crystal	symmetry	system	theory	remark	result	lab value
GaSb2Se	C2/m	relaxed from C2/m	PBEsol	-	lattice constant a 16.65 Å; lattice constant b 4.002 Å; lattice constant c 7.242 Å; density 5.404 g/cm³; mean distance to the nearest neighbour 2.621 Å; β of the conventional cell 92.79 °	-
Ru6CoAg	Pm-3	-	r2SCAN	doubtful	net moment 0.33 μB per atom	-
ZrPdAuPb	F-43m	-	optB88-vdW	-	density of states within about 0.2 eV of the Fermi level 0.436 states/eV per atom; mean Fermi velocity 6.581 10⁵ m/s	-
BaAu2SiSe4	I222	-	HSE06	-	calculated smallest direct gap 1.942 eV; hole mass (harmonic mean over directions) 0.454 m_e	-
SnSiO3	Cmcm	-	PBEsol	-	volume 11.4 Å³ per atom	-
Sc3HfN4	Cmmm	-3% uniaxial strain along [001]	r2SCAN	-	volume 11.2 Å³ per atom	-
CoPt3	Pm-3m	biaxial ε∥ = -1%, (110) plane	PBEsol	-	net moment 0.73 μB per atom	unstrained Co0.25Pt0.75 (Pm-3m): saturation moment per atom 0.61 μB
CuAl	P-6m2	-	RPA@r²SCAN	-	energy of formation -0.01 eV per atom	CuAl (C2/m): formation enthalpy -9.8 kcal/mol, or -0.212 eV/atom (298 K)